Crystal	Space group	Case	Theory	Remark	Result	experiment
Co3Au	Pm-3m	(111) surface, 6.3 Å film	PBEsol	-	work function 5.2 eV	-
PdNiSi2(100)	#31	10.2 Å slab	PBEsol	-	work function 4.8 eV	-
TiSi2-type titanium digermanide(010)	-	10.7 Å slab	r2SCAN	-	mean distance to the nearest neighbour 2.606 Å; distance between the film's outermost nuclei 9.854 Å; shortest distance between two atoms 2.557 Å	-
InScAl2O6	P21/c	(001) surface, 7.7 Å film	PBEsol0	-	calculated smallest direct gap 3.538 eV	-
hexagonal cadmium monosulfide(11-20)	-	12.6 Å slab	PBEsol	-	electron affinity 4.5 eV	CdS (P63mc): electron affinity 4.5 eV (n-type)
WC-type VN	P-6m2	C substituting for N, 5.56% C	PBEsol	doubtful	density of states within about 0.4 eV of the Fermi level 0.278 states/eV per atom	-
LaAlO3 (lanthanum aluminium oxide)	#140	(100) facet, 5.4 Å slab	PBE	-	electron affinity 2.1 eV	-
CsK3Ag4O4	Imm2	-	HSE06	-	calculated band gap 2.9 eV	-
InGaAlSb2As	#5	-	PBEsol	-	energy of mixing from InGaAlSb3 and InGaAlAs3 in the Imm2 structure 14.36 meV/atom	-
TiSi (titanium monosilicide)	#65	germanium replacing silicon, biaxial ε∥ = +1.2% on (100), 6.25% Ge	PBE	-	density of states within about 0.4 eV of the Fermi level 0.591 states/eV per atom	-
Sr2CuO3 (distrontium copper trioxide)	#71	(010) facet, 6.0 Å slab	PBEsol	-	calculated band gap 0.0 eV	bulk Sr2CuO3 (single-chain cuprate, Immm): band gap 1.5 eV
InGaNAs	-	(11-20)-cut slab, ~7 Å thick, indexed on the ordered crystal's axes, outermost As replaced by Sb	r2SCAN	-	calculated band gap 0.2 eV	-
Ir3Co8Ni3	#156	iron replacing cobalt (site 2 of 8), x_Fe = 12.5%	PBE	doubtful	lattice constant c 28.72 Å	-
KMnO2	#62	-	PBEsol	-	largest spin moment on one atom 2.910 μB	-
D03 TaW3(110)	-	9.0 Å slab	LDA	doubtful	density of states within about 0.2 eV of the Fermi level 0.679 states/eV per atom	-
Heusler Ni2MnIn(110)	-	6.4 Å slab	LDA	-	surface energy 2.0 J/m²	-